Simulation summary

Q: What does PBE give for 2H-BaMnO3 (space group P63/mmc) (spins ferromagnetic)?
A: The largest spin moment on one atom is 2.814 μB.
When BaMnO3 (P63/mmc) is measured, the ordered moment is 1.31 μB (for Mn, 1.7 K, neutron powder diffraction).

Task: estimate the r2SCAN result for NiCo2As2O8 (space group P2_1/c, no. 14).
Answer: largest spin moment on one atom 2.700 μB

Q: What does PBE+U give for MgEuNi (space group P213)?
A: The largest spin moment on one atom is 6.750 μB.

Task: estimate the r2SCAN result for In2MoRbF6 (space group Fm-3m, no. 225).
Answer: largest spin moment on one atom 2.559 μB

Q: What does r2SCAN give for MnMg2Ba2F10 (space group C2/m, no. 12)?
A: The largest spin moment on one atom is 4.620 μB.

Task: estimate the PBEsol result for a sheet of SnVSe3S (+1.6% biaxial strain in its plane).
Answer: largest spin moment on one atom 0.730 μB, energy relative to the unstrained cell 3.597 meV/atom and mean in-plane stress, positive in tension 0.934 N/m

Task: estimate the HSE06 result for Sn2FeTaO6 (space group P4/mmm) (remark: not the ground state).
Answer: largest spin moment on one atom 4.259 μB

Task: estimate the r2SCAN result for VAsH (space group Cmmm, no. 65) (remark: not the ground state; doubtful: differences from other cells or methods may come from unequal k-meshes, smearings or other settings).
Answer: largest spin moment on one atom 1.303 μB

Q: What does PBE+U give for CrRbF5 (space group P1, no. 1)?
A: The largest spin moment on one atom is 2.020 μB.

Task: estimate the r2SCAN result for CoMn4Li7O12 (space group C2, no. 5) (remark: not the ground state).
Answer: largest spin moment on one atom 3.654 μB

Task: estimate the PBEsol result for a sheet of FeAlP2S6 (-1.2% uniaxial strain along a shortest lattice vector).
Answer: largest spin moment on one atom 2.647 μB, energy relative to the unstrained cell 1.151 meV/atom and uniaxial stress, positive in tension -0.955 N/m

Task: estimate the PBE result for Co10Mn4WGe5 (space group R-3m, no. 166).
Answer: largest spin moment on one atom 3.220 μB

Task: estimate the r2SCAN result for VNb2O6 (space group P4_2/mnm, no. 136).
Answer: largest spin moment on one atom 2.350 μB

Task: estimate the PBE result for a sheet of CrVCl6 (+3% biaxial strain in its plane).
Answer: largest spin moment on one atom 2.679 μB

Q: What does PBEsol give for Cr2MnO4 (space group Fd-3m, no. 227) (on the lattice of CuCr2O4)?
A: The largest spin moment on one atom is 3.609 μB.

Q: What does r2SCAN give for Zn2FeF6 (space group P4_2/mnm, no. 136)?
A: The largest spin moment on one atom is 3.710 μB.

Task: estimate the PBE result for Co5Ca4AsP4 (space group Cmcm, no. 63).
Answer: largest spin moment on one atom 0.000 μB

Q: What does r2SCAN give for InSbNi2O6 (space group R3, no. 146) (+2% biaxial strain in the (0001) plane, other dimensions held)?
A: The largest spin moment on one atom is 1.617 μB.
As measured, unstrained InSbNi2O6 (trigonal corundum-related Ni3TeO6 type, R3) has an ordered moment of 1.89 μB (for Ni, 1.7 K, neutron powder diffraction).

Q: What does PBE give for Cr3Au3C (space group Fd-3m)?
A: The largest spin moment on one atom is 2.550 μB.

Q: What does SCAN give for Gd2O2Se (space group P-3m1) (+0.75% uniaxial strain along [0001])?
A: The largest spin moment on one atom is 6.838 μB.

Q: What does PBE give for Al4Ga2Fe (space group Cmcm, no. 63)?
A: The largest spin moment on one atom is 0.000 μB.

Task: estimate the r2SCAN result for Ni4SnO8 (space group R-3m).
Answer: largest spin moment on one atom 1.680 μB

Task: estimate the r2SCAN result for V2Rb3F9 (space group P6_3/mmc, no. 194).
Answer: largest spin moment on one atom 1.870 μB

Task: estimate the HSE06 result for double perovskite IrLaBa2O6 (space group R-3, no. 148) (-2.4% biaxial strain in the (0001) plane).
Answer: largest spin moment on one atom 1.292 μB

Task: estimate the PBE result for Al2TiYO6 (space group I-42m, no. 121).
Answer: largest spin moment on one atom 0.783 μB

Task: estimate the r2SCAN result for Ba2SrIrO6 (space group Fm-3m) (-3% uniaxial strain along [001], other dimensions held) (remark: not the ground state).
Answer: largest spin moment on one atom 1.646 μB

Q: What does optB88-vdW give for NiPS3 (space group C2/m) (+5.4% shear strain between [010] and [001])?
A: The largest spin moment on one atom is 1.054 μB.
When unstrained NiPS3 (monoclinic layered honeycomb, C2/m) is measured, the ordered moment is 1.05 μB (for Ni, quoted from earlier experiment).

Q: What does r2SCAN give for CoCr4Li5O10 (space group R-3m, no. 166)?
A: The largest spin moment on one atom is 2.880 μB.

Q: What does PBE+U give for FeNaRbO2 (space group C2/c, no. 15)?
A: The largest spin moment on one atom is 3.690 μB.

Task: estimate the r2SCAN result for Mn2SrBa2O7 (space group I4/mmm, no. 139).
Answer: largest spin moment on one atom 2.870 μB

Task: estimate the PBE result for Al9MnCa3Si5 (space group P-62m, no. 189).
Answer: largest spin moment on one atom 0.000 μB

Q: What does PBE give for CoF2 (space group P42/mnm) (-3.6% biaxial strain in the (001) plane)?
A: The largest spin moment on one atom is 2.585 μB, the energy relative to the unstrained cell is 15.57 meV/atom and the mean in-plane stress, positive in tension is -5.560 GPa.
When unstrained CoF2 (rutile, P42/mnm) is measured, the ordered moment is 2.57 μB (powder, for Co, neutron diffraction).